Simulation summary

We ran HSE06+BSE on Li2SiF6 in P-31m and found that its binding energy of the lowest direct exciton is 2.372 eV, its energy of the lowest bright exciton is 9.337 eV and its refractive index at 589 nm with excitons is 1.452.
When CrSbF₆ in No. 148 (+1.5% shear strain between [1-100] and [0001]) is calculated with PET-OMat-S (machine-learned potential), the energy relative to the unstrained cell is 0.188 meV/atom and the shear stress is 0.332 GPa.
We ran r2SCAN+D3(BJ)-ATM on HgHfCl₆ in No. 148 and found that its theoretical band gap is 2.58 eV.
We ran DFT-HSE06 on Cs₃Cd₂Cl₇ in No. 139 (remark: without LO-TO splitting) and found that its highest zone-center phonon is 219 cm⁻¹.
When RbAlC₂O₆ in No. 148 is calculated with DFT-HSE06, the formation energy is -2.01 eV per atom.
When BeGeP2 in I-42d is calculated with PET-OMat-S (machine-learned potential) (remark: without LO-TO splitting), the highest zone-center phonon is 600 cm⁻¹.
We ran DFT-HSE06 on LiBaAs in P63/mmc and found that its theoretical band gap is 1.57 eV.
When NiAs-type MgTe (+3% biaxial strain in the (11-20) plane) is calculated with GLLB-SC, the theoretical smallest direct gap is 3.162 eV. Experimentally, unstrained MgTe (zincblende, F-43m) has a band gap of 3.4 eV (direct, low temperature).
When YNbSe₄ in No. 15 (+2% biaxial strain in the (010) plane, other dimensions held) is calculated with PET-MAD-S 1.6 (machine-learned potential), the lowest optical phonon at the zone centre (negative if imaginary) is 59.46 cm⁻¹.
When PdSiF6 in R-3m is calculated with MS0 (remark: doubtful: it relaxed to a cell whose proportions differ from the given one's by over 8%), the density of states within about 0.2 eV of the Fermi level is 1.377 states/eV per atom.
When Ta₄Nb₃ in No. 191 is calculated with DFT-HSE06, the formation energy is 0.09 eV per atom.
We ran DFT (LDA) on Au₂In₂TeSe₃ in No. 1 (remark: doubtful: it includes the strain energy of another functional's geometry) and found that its energy of mixing from AuInTe2 and AuInSe2 in the P1 structure is 2.705 meV/atom.
We ran LDA (VWN) on 1T-ZrTe₂ (+1.5% uniaxial strain along [1-100]) and found that its density of states within about 0.2 eV of the Fermi level is 0.319 states/eV per atom and its mean Fermi velocity is 4.208 10⁵ m/s.
When La₂YScO₆ in No. 1 is calculated with DFT-PBEsol, the lattice constant a is 6.737 Å, the lattice constant b is 6.745 Å, the lattice constant c is 6.777 Å, the density is 5.491 g/cm³ and the mean distance to the nearest neighbour is 2.184 Å.
When NbSi₄C₅ in No. 119 is calculated with PET-OMAD-S (machine-learned potential), the shear modulus (Hill average) is 92.03 GPa, the Young's modulus (Hill average) is 240.3 GPa, the elastic constant C11 is 409.2 GPa, the elastic constant C12 is 52.59 GPa, the elastic constant C13 is 146.2 GPa and the elastic constant C33 is 348.3 GPa.
We ran BEEF-vdW on Ta₂CoAl₃ in No. 166 and found that its volume is 14.8 Å³ per atom.
We ran rVV10 on 1T-TiS₂ (-1% uniaxial strain along [11-20]) and found that its density of states within about 0.2 eV of the Fermi level is 0.152 states/eV per atom, its mean Fermi velocity is 2.543 10⁵ m/s, its energy relative to the unstrained cell is 0.782 meV/atom and its uniaxial stress, positive in tension is -1.259 GPa.
We ran DFT-HSE06 on La2Zn2AsSbO2 in P4mm (+0.8% biaxial strain in the (001) plane) and found that its lowest optical phonon at the zone centre (negative if imaginary) is 53.91 cm⁻¹.
When In₆Te₃SeS₂ in No. 1 is calculated with PBEsol+D3, the electron effective mass is 0.19 electron masses.
We ran PET-OMat-S+D3(BJ) (machine-learned potential) on BaMg₂As₂O₈ in No. 148 and found that its volume is 13.1 Å³ per atom.
When NO₂ in No. 2 (at 4 GPa) is calculated with optPBE-vdW (remark: without LO-TO splitting), the highest zone-center phonon is 1732 cm⁻¹. As measured, NO2 (Im-3) at ambient pressure has a highest zone-centre phonon of 1724 cm⁻¹ (Raman).
We ran DFT-HSE06 on Pb5SnS5Te in P3m1 (remark: doubtful) and found that its theoretical smallest direct gap is 1.139 eV.
We ran DFT-r2SCAN on Tl₂HgSiSe₄ in No. 121 and found that its volume is 27.7 Å³ per atom.
When ZrNiZnAl in No. 187 is calculated with HSEsol, the theoretical band gap is 0.00 eV.
We ran SevenNet-0 (machine-learned potential) on InSbO₄ in No. 216 (remark: without LO-TO splitting) and found that its highest zone-center phonon is 918 cm⁻¹.
When Mg₂ZnO₃ in No. 187 (+1% biaxial strain in the (0001) plane) is calculated with PET-OMAD-S (machine-learned potential), the volume is 11.3 Å³ per atom.
We ran rSCAN on Zr2Ti2GeSi in P4mm and found that its density of states within about 0.2 eV of the Fermi level is 0.831 states/eV per atom.
When TiAu₃ in No. 139 is calculated with rMS-RPBEl, the volume is 16.7 Å³ per atom.
When Ni₂PtPd in No. 123 is calculated with r2SCAN+rVV10, the magnetic moment is 0.62 μB per atom.
We ran SG4 on rock-salt SnTe in Fm-3m and found that its volume is 30.5 Å³ per atom. As measured, it has a volume of 31.11 Å³/atom (diffraction).
We ran MACE-MPA-0 (machine-learned potential) on In5N2PSbAs in Cm and found that its formation energy is 0.04 eV per atom.
We ran MACE-MPA-0 (machine-learned potential) on HfCuSn in P63mc (-1% uniaxial strain along [1-100]) and found that its energy relative to the unstrained cell is 0.960 meV/atom and its uniaxial stress, positive in tension is -1.664 GPa.